DFT results

GW (G0W0 from PBE) gives 6H-SiC in P63mc (started as P63mc (form 2)) a calculated band gap of 2.90 eV. In the lab, SiC (P63mc) shows a band gap of 3.02 eV (6-layer polytype, optical).
DFT-LDA predicts that GeSi5N8 in Pm (+2.25% biaxial strain in the (001) plane) has a calculated band gap of 3.52 eV.
HSE06@PBE predicts that a sheet of MoO2Br2 (molybdenum dioxydibromide) (+0.5% in-plane biaxial strain) has a calculated band gap of 2.76 eV.
DFT-LDA gives Mg2 S1 Se5 Zn4 in P3m1 a calculated band gap of 1.63 eV.
HSE06@PBE predicts that Ge1 Mg6 Se8 Zn1 in C2/m has a calculated band gap of 1.23 eV.
DFT (PBE) predicts that C4 Mo1 Ti2 Zr1 in P2/m has a calculated band gap of 0.00 eV.
DFT (PBEsol) predicts that ordered ScGe0.5Si0.5 in Amm2 has a calculated band gap of 0.00 eV.
PBE0 predicts that Al1 Bi2 O6 Sc1 in P4/mmm (under 2 GPa pressure) has a calculated band gap of 2.50 eV.
PBE0@PBE predicts that Nb1 O5 Ta1 in P21/m (ε_[010] = -2.4%, uniaxial) has a calculated band gap of 4.62 eV.
r2SCAN meta-GGA predicts that Cd2SSe in R-3m (on the lattice of Sn2SSe) has a calculated band gap of 0.16 eV.
r2SCAN meta-GGA predicts that Ge2 O8 Pb1 Si1 in P3m1 has a calculated band gap of 1.76 eV.
GW (G0W0 from PBE) gives Ti2N2O in Cmc21 (-3% uniaxial strain along [100]) a calculated band gap of 3.41 eV.
MS2 predicts that AgInTe2 (silver indium ditelluride) in P-4m2 (remark: doubtful: so small a gap may close between the k-points) has a calculated band gap of 0.02 eV. In experiments on AgInTe2 (I-42d), the band gap is 1.0 eV.
PBE0 gives GeSi2O6 in C222 a calculated band gap of 7.32 eV.
r2SCAN meta-GGA predicts that ordered Zr0.2Ti0.8N in I4/m (+2% biaxial strain parallel to (001), zero out-of-plane strain) has a calculated band gap of 0.00 eV.
DFT (PBE) predicts that HfSnO4 in Cmmm has a calculated band gap of 2.59 eV.
LAK gives Pb3SnS4 in P4/mmm (+2.4% biaxial strain in the (110) plane, other dimensions held) a calculated band gap of 0.74 eV.
r²SCAN+SOC gives N2 Sb1 Th2 in I4/mmm a calculated band gap of 0.00 eV.
DFT-LDA predicts that PtBi2 (platinum dibismuthide) in P-3m1 (P-3m1 symmetry prior to optimization) has a calculated band gap of 0.00 eV. Experiment gives PtBi2 (phase not stated) a band gap of 0 eV (a metal, no gap).
rSCAN gives rhombohedral RbGeI3 in R3m (-1.5% biaxial strain in the (10-10) plane) (remark: doubtful: the k-mesh, or the interpolation on it, may be too coarse) a calculated band gap of 1.00 eV.
SCAN gives cubic BZO (biaxially strained by -0.8% in the (110) plane) a calculated band gap of 3.64 eV. Experiment gives unstrained BaZrO3 (perovskite, Pm-3m) a band gap of 5.0 eV (powder, optical spectroscopy).
AM05 predicts that In2 Mo1 O6 Ti1 in P4/mmm has a calculated band gap of 0.00 eV.
rev-vdW-DF2 predicts that Re1 S2 Se2 Sn1 in P3m1 has a calculated band gap of 0.00 eV.
DFT (PBE) gives ordered Hg0.25Zn0.75S in P3m1 a calculated band gap of 0.97 eV.
PBE+U predicts that Re2TeMoO12 in P4mm has a calculated band gap of 0.00 eV.
DFT (PBEsol) predicts that cubic SrNbO3 (+2% [001] uniaxial strain, lateral dimensions fixed) has a calculated band gap of 0.00 eV.
r²SCAN+rVV10 predicts that Sn4GeSi7 in Cm (-2% uniaxial strain along [010]) has a calculated band gap of 0.00 eV.
B3LYP gives Al3 As1 Ga1 P3 in R3m a calculated band gap of 2.69 eV.
HSE06@PBE predicts that K6ZnS4 in P63mc (+1.5% uniaxial strain along [11-20]) has a calculated band gap of 3.01 eV.
PBE0@PBE predicts that Br2 Cs1 F1 Pb1 in P4/mmm (ε_[110] = -2.25%, uniaxial) has a calculated band gap of 2.92 eV.
PBE0@PBE gives zinc-blende magnesium sulphide a calculated band gap of 5.35 eV.
HSE06@PBE gives Ba1 O6 Pb1 Zr2 in Cm (biaxially strained by -2.25% in the (100) plane) a calculated band gap of 5.26 eV.